How well do first-principles methods describe C5H9NO3S (P212121)?

Volume
- calculated, r2SCAN+rVV10: 8.91 Å³/atom
- experiment: 9.76 Å³/atom (298 K, diffraction)